Calculations on tetragonal Cs2SbOF5 (I4mm) (at the lattice parameters of Cs2BiOF5) with GW (G0W0@r²SCAN) yield a calculated band gap of 6.9 eV.
With r²SCAN+SOC, we obtain for orthorhombic Zr2Zn2Al3In (Fmmm) an electronic DOS in a window of about ±0.4 eV centered on the Fermi energy of 0.242 states/eV per atom.
With vdW-DF2, we obtain for orthorhombic LaAuOS (Cmme) a formation energy from the elements of -2.3 eV per atom.
With r²SCAN, we obtain for orthorhombic Au4InSn3 (Pmm2) (at the lattice parameters of Au4AgSn3) an average nearest-neighbour interatomic distance of 2.825 angstrom and an avg. NN distance at the In site (6 neighbors) of 2.836 angstrom.
With HSE06, we obtain for tetragonal LiSr2CuO4 (P4/mmm) a wavenumber of the lowest-lying optical phonon at the Brillouin zone centre (negative if imaginary) of 106.4 cm⁻¹.
With r²SCAN, we obtain for scheelite-type BaWO4 (under 1.5 GPa pressure) a static dielectric constant ε_0 of 9. Experimentally, BaWO4 (I41/a) at ambient pressure has a static permittivity of 8 (ceramic, microwave frequency).
With r²SCAN+SOC, we obtain for SrAgPdSi2 (I-4m2) an electronic DOS in a window of about ±0.2 eV centered on the Fermi energy of 0.402 states/eV per atom.
With LDA, we obtain for cubic Sr2YAuO6 (Fm-3m) a formation energy from the elements of -2.5 eV per atom.
Calculations on cubic MgIr2In (Fm-3m) with r²SCAN yield a volume of 16 Å^3/atom.
Calculations on monoclinic In3Ga3SSe5 (Cm) (+1.5% (001) biaxial strain, out-of-plane dimension fixed) with SevenNet-0+D3(BJ) (machine-learned potential) yield an energy relative to the unstrained structure of 2.333 meV/atom and an average in-plane stress (tensile positive) of 0.888 GPa.
Calculations on monoclinic InGaB3As5 (Cm) with MACE-MPA-0 (machine-learned potential) yield a formation energy from the elements of 0.1 eV per atom.
With LDA, we obtain for cubic Y6AlGaC2 (Fm-3m) a volume of 22 Å^3/atom.
With r²SCAN, we obtain for In4B2As3Sb3 (P3m1) (on the lattice of Ga4B2As3Sb3) an electronic DOS in a window of about ±0.4 eV centered on the Fermi energy of 0.195 states/eV per atom.
Calculations on rhombohedral ordered AlP0.5Sb0.5 (R3m) (at the lattice parameters of Ga2PSb) with HSE06 yield a calculated band gap of 1.1 eV.
With BEEF-vdW, we obtain for orthorhombic BaSnO2 (Pmmn) a volume of 26 Å^3/atom.
With optB88-vdW, we obtain for hexagonal Zr3RhGa3Ge2 (P-62m) an electronic DOS in a window of about ±0.2 eV centered on the Fermi energy of 0.763 states/eV per atom.
Calculations on Zn3Si5 (R-3m) (on the lattice of Zn3Ga5) with HSE06 yield an electronic DOS in a window of about ±0.2 eV centered on the Fermi energy of 0.356 states/eV per atom.
Calculations on monoclinic RuBr3 (C2/m) with r²SCAN yield a largest single-site spin moment (m_max) of 0.791 Bohr magnetons. Experiment gives RuBr3 (BiI3-type honeycomb, R-3) an ordered moment of 0.74 μB (for Ru, 3 K, neutron powder diffraction).
With HSE06, we obtain for SnSi2 (C2/m) (on the lattice of GeSi2) a calculated min. direct gap of 0.865 eV.
Calculations on hexagonal RbAgTe (P63/mmc) with PET-OMat-S+D3(BJ) (machine-learned potential) yield a formation energy from the elements of -0.6 eV per atom.
With TM, we obtain for tetragonal Y4NiCu3 (P4/mmm) a volume of 20 Å^3/atom.
Calculations on NiSc2S4 (C2/m) with r²SCAN+rVV10 (remark: not the ground state) yield a formation energy from the elements of -1.7 eV per atom.
With r²SCAN, we obtain for cubic Mn3Pt (Pm-3m) ((110) in-plane biaxial strain of +1%) a total magnetic moment per atom of 2.8 μB per atom.
With MACE-MPA-0+D3(BJ) (machine-learned potential), we obtain for Cs2ThPbS4 (P2/m) a Hill-averaged shear modulus G_H of 19.63 GPa, a polycrystalline Young's modulus (Hill) of 49.94 GPa, a frequency of the highest optical mode at Γ in the computed cell of 273.9 cm⁻¹, a ν_VRH of 0.272, an isotropic aggregate V_P of 3.380 km s⁻¹ and an isotropic aggregate V_S of 1.892 km s⁻¹.
With PBEsol, we obtain for trigonal MgZn2As2 (P-3m1) a Hill-averaged shear modulus G_H of 33.05 GPa, a polycrystalline Young's modulus (Hill) of 85.33 GPa, a C11 of 128.1 GPa, a C12 of 52.67 GPa, a C13 of 32.80 GPa and a C33 of 121.7 GPa.
With PBEsol, we obtain for orthorhombic WNbC2 (Pmm2) an electronic DOS in a window of about ±0.2 eV centered on the Fermi energy of 0.617 states/eV per atom and a mean Fermi speed of 3.686 10⁵ m/s.
Calculations on α-LiIO3 with PET-OMAD-S+D3(BJ) (machine-learned potential) (remark: without LO-TO splitting) yield a highest optical phonon frequency at Γ of 729 cm⁻¹. In the lab, it shows a highest zone-centre phonon of 848 cm⁻¹ (single crystal, E1 polar mode, Raman).
With HSE06, we obtain for cubic Ti3Ag (Pm-3n) ((001) in-plane biaxial strain of -2%) a wavenumber of the lowest-lying optical phonon at the Brillouin zone centre (negative if imaginary) of 124.2 cm⁻¹.
With HSE06+BSE, we obtain for monoclinic SnSe2O6 (P21/c) a binding energy of the first direct exciton of 0.992 eV, a photon energy of the first optically allowed exciton resonance of 4.353 eV and an index of refraction n at a wavelength of 589 nm accounting for electron-hole attraction of 1.942.
With PBEsol, we obtain for SrYGa4 (I-4m2) a wavenumber of the lowest-lying optical phonon at the Brillouin zone centre (negative if imaginary) of 55.34 cm⁻¹.
Calculations on orthorhombic Ta2FeCoNi4 (Cmmm) with PBEsol yield an electronic DOS in a window of about ±0.2 eV centered on the Fermi energy of 0.911 states/eV per atom, a spin polarisation near the Fermi level of -56.68 % and a largest single-site spin moment (m_max) of 1.534 Bohr magnetons.
With HSE06, we obtain for tetragonal Au2Sn (I4/mmm) (remark: doubtful: it includes the strain energy of another functional's geometry) a formation energy from the elements of -0.1 eV per atom.